DFT results

With DFT-LDA, we obtain for InScO₃(100) surface (#12) (23.0 Å film) an ionization potential (IP) of 6.3 eV.
With rVV10, we obtain for InGa₂As₃(100) surface (#119) (6.2 Å film) an ionization potential (IP) of 4.9 eV.
Calculations on zincblende MgSe(110) surface (6.3 Å film) with PBE+D3(BJ)+SOC yield an ionization potential (IP) of 5.9 eV.
With PBE+D3(BJ), we obtain for AgInTe₂(112̄0) surface (#160) (6.9 Å film) an ionization potential (IP) of 4.9 eV.
With DFT (PBEsol), we obtain for ordered Cd₀.₅Hg₀.₅Se₀.₅Te₀.₅(112̄0) surface (#160) (4.5 Å film) an ionization potential (IP) of 5.4 eV.
Calculations on a two-dimensional (2D) nanosheet of ordered GeS₀.₂₅Te₀.₂₅Se₀.₅ with revTPSS (remark: doubtful) yield an ionization potential (IP) of 4.1 eV.
With HSE06@PBE, we obtain for a two-dimensional (2D) nanosheet of In₂GaSe₃ (#1) (1 layer) an ionization potential (IP) of 6.3 eV.
With r2SCAN+rVV10, we obtain for AlSb(110) surface (13.1 Å film) an ionization potential (IP) of 5.1 eV. In the lab, it shows an ionisation energy of 5.22 eV ((110) face).
Calculations on rhombohedral Sb(112̄0) surface (6.6 Å film) with DFT-LDA yield an ionization potential (IP) of 4.8 eV.
With PBE+D3, we obtain for alpha-quartz BeF₂(0001) surface (#152) (10.6 Å film) an ionization potential (IP) of 9.7 eV.
With HSE06@PBE, we obtain for a two-dimensional (2D) nanosheet of 3R-MoSe₂ (2 layers) (remark: doubtful) an ionization potential (IP) of 5.1 eV.
With DFT (r2SCAN), we obtain for R8 Ge(112̄0) surface (17.5 Å film, hydrogen-capped) an ionization potential (IP) of 4.3 eV.
With optB88-vdW, we obtain for a two-dimensional (2D) nanosheet of PbSe (#63) (1 layer) an ionization potential (IP) of 4.7 eV.
With DFT-LDA, we obtain for Rb₂CaH₄(001) surface (#139) (7.3 Å film) an ionization potential (IP) of 4.2 eV.
Calculations on ordered Mg₀.₅Zn₀.₅O(112̄0) surface (#156) (9.9 Å film) with DFT (r2SCAN) yield an ionization potential (IP) of 6.0 eV.
Calculations on a two-dimensional (2D) nanosheet of GeTiO₃ with hybrid DFT (HSE06) yield an ionization potential (IP) of 6.3 eV.
Calculations on cubic Li₃Sb(110) surface (9.2 Å film) with DFT (PBEsol) yield an ionization potential (IP) of 3.8 eV. When Li3Sb (α, Na3As type, P63/mmc) is measured, the ionisation energy is 3.9 eV (photoemissive threshold).
With PBE+D3(BJ), we obtain for a two-dimensional (2D) nanosheet of ordered Sn₀.₅Ge₀.₅SSe (#6) (2 layers) (remark: doubtful) an ionization potential (IP) of 5.6 eV.
Calculations on the (11-20) surface of Cd2SSe (P3m1) (6.3 Å film) with AM05 yield an ionization potential (IP) of 5.9 eV.
With RPBE+D3, we obtain for the (0001) surface of β-Ge3N4 (P63/m) (7.7 Å film) an ionization potential (IP) of 5.8 eV.
Calculations on MgCdZnTe₃(101̄0) surface (#186) (11.6 Å film) with revPBE yield an ionization potential (IP) of 5.2 eV.
With DFT (PBEsol), we obtain for rock-salt ScN(110) surface (#225) (9.5 Å film) an ionization potential (IP) of 3.4 eV.
Calculations on a sheet of Ga2TeSe (R3m) (1 layer) with DFT-LDA (remark: doubtful) yield an ionization potential (IP) of 5.4 eV.
Calculations on a two-dimensional (2D) nanosheet of InSe with DFT (r2SCAN) yield an ionization potential (IP) of 6.2 eV.
Calculations on ZnTe(101̄0) surface (#181) (9.9 Å film) with DFT (PBE) yield an ionization potential (IP) of 4.8 eV. When ZnTe (cubic) is measured, the ionisation energy is 5.76 eV (298 K, photoelectric threshold).
Calculations on ordered Al₀.₅Ga₀.₅P(112̄0) surface (#156) (3.9 Å film) with DFT-LDA yield an ionization potential (IP) of 6.1 eV.
With PW91, we obtain for beta-Si₃N₄(0001) surface (#176) (4.4 Å film) an ionization potential (IP) of 5.9 eV.
With SCAN, we obtain for the (110) surface of 3C-SiC (F-43m) (9.2 Å film, hydrogen-capped) an ionization potential (IP) of 5.3 eV.
Calculations on PbSn₄Se₅(110) surface (#139) (9.0 Å film) with r2SCAN+rVV10 yield an ionization potential (IP) of 4.1 eV.
With DFT (PBEsol), we obtain for the (110) surface of zinc-blende CuCl (F-43m) (9.4 Å film) an ionization potential (IP) of 5.3 eV.
With PBE0@PBE, we obtain for BaClBr(100) surface (#129) (4.9 Å film) an ionization potential (IP) of 8.7 eV.
Calculations on a sheet of SnGeSe2 (Pmc21) (3 layers) with DFT (r2SCAN) (remark: doubtful) yield an ionization potential (IP) of 3.9 eV.